Computed values

* Cu₂In₂S₃Te (C2, No. 5): M05-2X calculated lowest direct bandgap 3.576 eV
* HgBr (I4/mmm): r²SCAN+D3(BJ) volume per atom 30.4 Å³/atom [experimental value: volume 30.00 Å³/atom (diffraction)]
* BeCdP₄Sn₂ (I4̄, No. 82): DFT-LDA hole effective mass (harmonic mean over directions) 0.175 mₑ
* As₂CdPb₂ (R3̄m, No. 166), at the lattice parameters of CdSn₂As₂: r²SCAN+rVV10 mean nearest-neighbour distance 2.798 Å, average of the 3 shortest interatomic distances from the Pb site 2.795 Å
* HNb₂ (C2/m, No. 12): DFT (PBEsol) DOS near EF (about ±0.2 eV) 0.566 states/eV per atom, Fermi-surface average of vF 4.986 10⁵ m/s, VRH shear modulus G 50.57 GPa, Young's modulus (Voigt–Reuss–Hill average) 139.7 GPa, direction-averaged ωp 6.417 eV, bulk resistivity × MFP, directional mean 7.897 10⁻¹⁶ Ω m²
* Al₇P₆Sb (R3m, No. 160): HSE06 hybrid DFT calculated band gap 0.42 eV
* AlMo₂W (P4₂/mmc, No. 131): r2SCAN meta-GGA volume per atom 15.2 Å³/atom
* Au₇V (Fm3̄m, No. 225): PET-OMat-S (machine-learned potential) polycrystalline longitudinal sound velocity 3.026 km s⁻¹, polycrystalline transverse sound velocity 0.986 km s⁻¹, θD from elastic constants 128.1 K
* chalcopyrite AgGaTe₂, [100]–[001] shear strain: +1.2%: r2SCAN meta-GGA strain-induced change in total energy 0.334 meV atom⁻¹, shearing stress 0.293 GPa
* OSbYZn (P4/nmm, No. 129): r2SCAN meta-GGA volume per atom 19.5 Å³/atom
* AlAuS₂ (C2/c, No. 15), -1.5% (001) biaxial strain: r2SCAN meta-GGA lowest optical phonon frequency at Γ (imaginary shown as negative) 55.33 cm⁻¹, average ε∞ 7.701, direction-averaged n(0) 2.775
* AgF₆GaRb₂ (P3̄m1, No. 164): r²SCAN+SOC heat of formation -2.63 eV per atom
* Al₂CNSc₆ (Fm3̄m, No. 225): r²SCAN+rVV10 DOS near EF (about ±0.2 eV) 0.313 states/eV per atom
* GaGeNaS₃Se (P1, No. 1): r2SCAN meta-GGA average electron effective mass 0.46 mₑ
* Sn3InO (Pm-3m), -2% biaxial strain in the (001) plane: DFT-LDA lowest optical phonon frequency at Γ (imaginary shown as negative) -184.0 cm⁻¹
* As₂B₃GaSb₂ (Cm, No. 8): LC-ωPBE calculated band gap 5.09 eV
* F₆IrSr (R3̄, No. 148): r2SCAN meta-GGA (remark: doubtful: it relaxed to a cell whose proportions differ from the given one's by over 8%) net magnetic moment μ 0.12 μB per atom
* Sr2Li2HfSe5 (C2/m), -1% biaxial strain in the (001) plane: DFT (PBEsol) lowest optical phonon frequency at Γ (imaginary shown as negative) 39.10 cm⁻¹
* AlRu₇ (Fmm2, No. 42): DFT-LDA volume per atom 13.1 Å³/atom
* ZrAuIn (F-43m): RPA@r²SCAN heat of formation -0.51 eV per atom
* AgCdCuSe₄Si (I4̄, No. 82): PET-OMat-S (machine-learned potential) volume per atom 24.7 Å³/atom
* BaCaO₆RaS (F4̄3m, No. 216): r²SCAN+D3(BJ) calculated lowest direct bandgap 3.792 eV
* Mo₅Ti (C2/m, No. 12): DFT (PBEsol) EPC constant λ 0.272, electron mean free path λ (300 K) 13.96 nm
* Y2VFeO2Se4 (C2/m): AM05 net magnetic moment μ 0.26 μB per atom